[DFT-LDA] 1T-Se₂Ti (P3̄m1): elastic constant C33 = 65.3 GPa, elastic constant C44 = 22.7 GPa, elastic constant C66 = 48.7 GPa [experiment: C33 39 GPa (trigonal, single crystal, inelastic neutron scattering), C44 14.3 GPa, C66 39 GPa (trigonal, single crystal, inelastic neutron scattering)]
[vdW-DF3-opt2] delta-AlHO₂ (Pmn2₁): elastic constant C33 = 354 GPa, elastic constant C44 = 172 GPa, elastic constant C66 = 128 GPa
[r²SCANh] CsCl-type LaAg (Pm-3m): elastic constant C33 = 81.2 GPa, elastic constant C44 = 23.3 GPa, elastic constant C66 = 23.3 GPa [experiment: C44 20.9 GPa (270 K, elastic constant measurement)]
[DFT (PBE)] orthorhombic perovskite GaLaO₃: elastic constant C33 = 282 GPa, elastic constant C44 = 87.2 GPa, elastic constant C66 = 94.9 GPa
[r²SCAN+rVV10] post-perovskite CaO₃Pt: elastic constant C33 = 344 GPa, elastic constant C44 = 75.5 GPa, elastic constant C66 = 99.5 GPa
[AM05] CsCl-type AlRu: elastic constant C33 = 343 GPa, elastic constant C44 = 139 GPa, elastic constant C66 = 139 GPa
[vdW-DF-cx] α-BiB3O6 (C2): elastic constant C33 = 125 GPa, elastic constant C44 = 16.6 GPa, elastic constant C66 = 71.0 GPa
[revPBE+D3] AlO₃Sm perovskite: elastic constant C33 = 376 GPa, elastic constant C44 = 140 GPa, elastic constant C66 = 143 GPa